Simulation summary

Formula; Symmetry; System; Theory; Remark; Result; expt.
Cr2B; No. 140; cobalt substituting for chromium (Co_Cr), substituted fraction x = 1/16; GGA-PBEsol; -; density of states within about 0.4 eV of the Fermi energy 0.799 states/eV per atom; -
Sc5Ge3; No. 193; aluminum substituting for germanium (Al_Ge), substituted fraction x = 1/12; GGA-PBEsol; -; density of states within about 0.4 eV of the Fermi energy 0.700 states/eV per atom; -
Ti2Ba2O5; No. 123; manganese substituting for titanium (Mn_Ti), substituted fraction x = 1/8; HSE06 hybrid DFT; -; "density of states within about 0.4 eV of the Fermi energy 0.078 states/eV per atom; spin polarization ratio near the Fermi energy -3.62 %; total spin moment per cell 1.001 Bohr magnetons; maximum local spin moment 4.285 Bohr magnetons"; -
Co2B; I4/mcm; cobalt-site sodium, on 1 of 16 sublattice sites; GGA-PBEsol; -; "density of states within about 0.4 eV of the Fermi energy 0.987 states/eV per atom; spin polarization ratio near the Fermi energy -43.51 %; total spin moment per cell 12.73 Bohr magnetons; maximum local spin moment 1.219 Bohr magnetons"; -
GaAl3Pt2Rh4Ir2Mn4; No. 42; -; HSE06 hybrid DFT; -; "density of states within about 0.4 eV of the Fermi energy 0.131 states/eV per atom; spin polarization ratio near the Fermi energy 20.19 %; maximum local spin moment 4.163 Bohr magnetons"; -
Ag7Au4; No. 187; cadmium substituting for gold (Cd_Au) (11-fold site), substituted fraction x = 1/16; optB88-vdW; -; density of states within about 0.4 eV of the Fermi energy 0.286 states/eV per atom; -
Al2NbSr3O9; No. 164; -; optB86b-vdW; -; density of states within about 0.4 eV of the Fermi energy 0.350 states/eV per atom; -
Sn5Mg; No. 189; neutral antisite tin on the magnesium sublattice (Sn_Mg), 36-atom supercell; DFT-LDA; doubtful; density of states within about 0.4 eV of the Fermi energy 0.494 states/eV per atom; -
AgPt12Mg3; No. 123; neutral platinum monovacancy (V_Pt) (site 2 of 5), 32-atom supercell; OFR2; -; density of states within about 0.4 eV of the Fermi energy 0.775 states/eV per atom; -
Sn3NiPd2Sc3; No. 157; -; OFR2; -; density of states within about 0.4 eV of the Fermi energy 0.372 states/eV per atom; -
AlFe3; No. 225; gold substituting for aluminum (Au_Al), substituted fraction x = 1/8; GGA-PBEsol; -; "density of states within about 0.4 eV of the Fermi energy 1.002 states/eV per atom; spin polarization ratio near the Fermi energy -28.23 %; total spin moment per cell 48.19 Bohr magnetons; maximum local spin moment 2.425 Bohr magnetons"; -
BaAu2GaSi; Cmme; Ag substituting for Au (4-fold site), 1 in 12; r2SCAN meta-GGA; -; density of states within about 0.4 eV of the Fermi energy 0.467 states/eV per atom; -
AgGa6Sn; P4/mmm; Au substituting for Ag, 1 in 4; DFT-LDA; -; density of states within about 0.4 eV of the Fermi energy 0.372 states/eV per atom; -
GaIn2Zr; No. 123; -; AM05; -; density of states within about 0.4 eV of the Fermi energy 0.435 states/eV per atom; -
Au3LaAs2; No. 2; -; GGA-PBEsol; -; density of states within about 0.4 eV of the Fermi energy 0.215 states/eV per atom; -
Zn4Mg5; No. 139; -; r2SCAN+D3(BJ); -; density of states within about 0.4 eV of the Fermi energy 0.308 states/eV per atom; -
Co6AlGe; P4/mmm; neutral Co vacancy (site 2 of 3), 32-atom cell; r2SCAN meta-GGA; -; "density of states within about 0.4 eV of the Fermi energy 0.675 states/eV per atom; spin polarization ratio near the Fermi energy -45.86 %; maximum local spin moment 2.072 Bohr magnetons"; -
Co3Ca2O8; No. 12; iron substituting for cobalt (Fe_Co) (site 1 of 2), substituted fraction x = 1/6; HSE06 hybrid DFT; -; "density of states within about 0.4 eV of the Fermi energy 0.083 states/eV per atom; spin polarization ratio near the Fermi energy -99.96 %; total spin moment per cell 7 Bohr magnetons; maximum local spin moment 2.750 Bohr magnetons"; -
Ge3Si5C6; No. 8; -; GFN1-xTB (tight binding); -; density of states within about 0.4 eV of the Fermi energy 0.086 states/eV per atom; -
In2TiTa5; No. 139; -; HSE06 hybrid DFT; -; "density of states within about 0.4 eV of the Fermi energy 0.505 states/eV per atom; mixing energy relative to Ti3In and Ta3In in the P4/mmm structure 60.26 meV per atom"; -
V6Ga2CN; C2/m; -; DFT-LDA; -; density of states within about 0.4 eV of the Fermi energy 0.744 states/eV per atom; -
Au2RhSc; No. 123; magnesium substituting for scandium (Mg_Sc), substituted fraction x = 1/8; GGA-PBEsol; -; density of states within about 0.4 eV of the Fermi energy 0.185 states/eV per atom; -
rock-salt CrN; -; scandium substituting for chromium (Sc_Cr), substituted fraction x = 1/16; HSE06 hybrid DFT; not the ground state; "density of states within about 0.4 eV of the Fermi energy 0.041 states/eV per atom; spin polarization ratio near the Fermi energy 84.33 %; total spin moment per cell 45 Bohr magnetons; maximum local spin moment 2.676 Bohr magnetons"; -
TaCo2Al; Fm-3m; -; DFT-LDA; -; "density of states within about 0.4 eV of the Fermi energy 0.790 states/eV per atom; maximum local spin moment 0.702 Bohr magnetons"; ordered moment = 0.75 μB (for Co)
Ni2PdCa; No. 166; neutral palladium monovacancy (V_Pd) (6-fold site), 36-atom supercell; HSE06 hybrid DFT; -; "density of states within about 0.4 eV of the Fermi energy 0.293 states/eV per atom; spin polarization ratio near the Fermi energy -26.23 %; total spin moment per cell 10.18 Bohr magnetons; maximum local spin moment 0.776 Bohr magnetons"; -
In5Ag3; No. 25; -; BEEF-vdW; -; density of states within about 0.4 eV of the Fermi energy 0.379 states/eV per atom; -
Pd9WMg2; No. 123; neutral antisite palladium on the tungsten sublattice (Pd_W), 48-atom supercell; WC; -; density of states within about 0.4 eV of the Fermi energy 0.802 states/eV per atom; -
Au2CoMg3; No. 123; -; r2SCAN meta-GGA; doubtful: the average over energy may be far from the value at the Fermi level itself, and can even change the other way; density of states within about 0.4 eV of the Fermi energy 0.501 states/eV per atom; -
TiAuAl; Cmcm; -; r2SCAN meta-GGA; doubtful: the average over energy may be far from the value at the Fermi level itself, and can even change the other way; density of states within about 0.4 eV of the Fermi energy 0.768 states/eV per atom; -
Au5Pt5Ba2; No. 47; -; GGA-PBEsol; -; "density of states within about 0.4 eV of the Fermi energy 0.475 states/eV per atom; G_VRH 55.91 GPa; Young's modulus (Voigt–Reuss–Hill average) 148.0 GPa; Poisson's ratio (Hill) 0.323"; -
CuPd2Ta; No. 139; neutral antisite copper on the palladium sublattice (Cu_Pd), 32-atom supercell; HISS; -; density of states within about 0.4 eV of the Fermi energy 0.424 states/eV per atom; -
Ni2Ti2ZrHf3; No. 107; -; r2SCAN meta-GGA; -; "density of states within about 0.4 eV of the Fermi energy 1.055 states/eV per atom; mixing energy relative to Hf2TiNi and Zr2TiNi in the P4/mmm structure 0.069 meV per atom"; -